First-principles data

| compound | space group | system | experimental value | functional | remark | result |
|---|---|---|---|---|---|---|
| InScN2 | No. 156 | - | - | HSEsol | - | computed band gap 2.45 eV |
| Mo2SSe2Te | No. 156 | P3m1 configuration, 23% heteroatomic pairs | - | PBE+D3(BJ) | - | energy relative to the P3m1 order with 31% unlike pairs -6.961 meV/atom |
| ZnSiO3 (zinc metasilicate) | No. 12 | +3% strain along the [010] axis, no transverse cell relaxation | - | rigid-ion Morse (force field) | doubtful: it relaxed to a cell whose proportions differ from the given one's by over 8% | energy relative to the unstrained cell 7.894 meV/atom; uniaxial stress, positive in tension 7.473 GPa |
| NiSi2 | Fm-3m | -3% uniaxial strain along [001], other dimensions held | - | PET-OMAD-S (machine-learned potential) | - | energy relative to the unstrained cell 8.530 meV/atom; uniaxial stress, positive in tension -7.170 GPa |
| TaNbCo6 | No. 187 | uniaxial strain ε = +2.4% along [0001] | - | DFT-PBE | - | density of states within about 0.2 eV of the Fermi level 0.926 states/eV per atom |
| Cu2GePBi | No. 99 | - | - | DFT-PBE | - | volume 20.7 Å³/atom |
| CaF2 (calcium difluoride) | No. 225 | uniaxial strain ε = +1% along [001] | unstrained CaF2 (Fm-3m): band gap = 12.2 eV | PBE+D2 | - | computed band gap 7.35 eV |
| La2AlAs3 | P-6m2 | at 1.5 GPa | - | PBE+D3(BJ) | - | density of states within about 0.2 eV of the Fermi level 0.507 states/eV per atom |
| Al6N5P | P3m1 | - | - | PET-OMat-S (machine-learned potential) | - | lowest optical phonon at the zone centre (negative if imaginary) 90.67 cm⁻¹ |
| IrPdGeSi | No. 6 | - | - | DFT-PBE | - | computed band gap 0.00 eV |
| rocksalt magnesium sulphide | No. 225 | under biaxial strain of +0.75% in the (111) plane | - | DFT-PBE | - | mean electron mass 0.35 m_e |
| Hf4ZrN5 | No. 166 | +1% strain along the [11-20] axis, no transverse cell relaxation | - | DFT-PBEsol | - | density of states within about 0.2 eV of the Fermi level 0.331 states/eV per atom; energy relative to the unstrained cell 1.577 meV/atom; uniaxial stress, positive in tension 4.654 GPa |
| TaW3Mo3 | No. 8 | - | - | DFT-PBE | - | volume 16.2 Å³/atom |
| SnWO5 | No. 31 | in the TiWO5 lattice | - | DFT-PBE | - | computed band gap 0.86 eV |
| Sr2ZrTiO6 | P4/mbm | - | - | PW91 | - | energy relative to the I4/m order 1.778 meV/atom |
| zincblende SiGe | No. 216 | - | - | DFT-PBEsol | - | volume 21.3 Å³/atom |
| ScAl3O6 | No. 146 | - | - | SevenNet-0 (machine-learned potential) | - | energy of formation -3.14 eV/atom |
| Sr2TiTaO6 | No. 123 | - | - | DFT-PBEsol | - | density of states within about 0.2 eV of the Fermi level 0.207 states/eV per atom |
| B2 HfCo | - | - | volume = 15.84 Å³/atom (diffraction) | SevenNet-0 (machine-learned potential) | - | volume 15.7 Å³/atom |
| SnSi | Pmma | - | - | DFT-PBE | - | shear modulus (Hill average) 33.27 GPa; Young's modulus (Hill average) 82.88 GPa |
| AsSbSeTe2 | - | free-standing 2D crystal | - | RPBE+D3 | - | ionization energy 4.83 eV |
| CuMgSe2 | R3m | +2% uniaxial strain along [0001], other dimensions held | - | DFT-r2SCAN | - | density of states within about 0.2 eV of the Fermi level 0.583 states/eV per atom; mean Fermi velocity 3.496 10⁵ m/s |
| tellurium-I | - | under biaxial strain of +0.8% in the (0001) plane | unstrained Te (trigonal, P3121): highest zone-centre phonon = 140 cm⁻¹ (300 K, Raman scattering) | rev-vdW-DF2 | without LO-TO splitting | top optical phonon 126 cm-1 |
| Na2NiAlF7 | No. 74 | [100], [001] shear strain component = +2.4% | - | DFT-PBEsol | - | mean distance to the nearest neighbour 1.934 Å; shortest distance from Ni to its first shell of neighbours 1.962 Å; longest distance from Ni to its first shell of neighbours 1.987 Å |
| PtNiAl3 | No. 156 | at a pressure of 16 GPa | - | DFT (LDA) | - | density of states within about 0.2 eV of the Fermi level 0.190 states/eV per atom |
| Pt3In5Al | No. 156 | uniaxial strain ε = -0.5% along [0001] | - | MACE-MPA-0 (machine-learned potential) | - | volume 21.9 Å³/atom |
| δ-hafnium mononitride | - | - | bulk modulus = 306 GPa (rock salt) | PET-MAD-S 1.6 (machine-learned potential) | - | bulk modulus 232 GPa |
| VGe2 (vanadium digermanide) | No. 139 | at a pressure of 3 GPa | - | DFT-PBEsol | - | lowest optical phonon at the zone centre (negative if imaginary) 181.2 cm⁻¹ |
| LaPdGa2 | No. 65 | - | - | DFT-PBE | - | volume 21.7 Å³/atom |
| Cd5ZnO6 | P-6m2 | - | Cd5ZnO6 (alloy, Fm-3m): band gap = 1.09 eV (film, ARPES) | r²SCAN+D4 | - | computed band gap 0.00 eV |
| Cd2SeTe | No. 160 | - | - | DFT-PBEsol | - | volume 31.2 Å³/atom |
| cubic perovskite CaMoO3 | No. 221 | - | CaMoO3 (perovskite type, Pnma): density = 5.171 g/cm³ (X-ray cell volume) | DFT-PBE | - | lattice constant a 3.957 Å; density 4.933 g/cm³; mean distance to the nearest neighbour 2.142 Å; shortest distance from Mo to its first shell of neighbours 1.978 Å; longest distance from Mo to its first shell of neighbours 1.978 Å |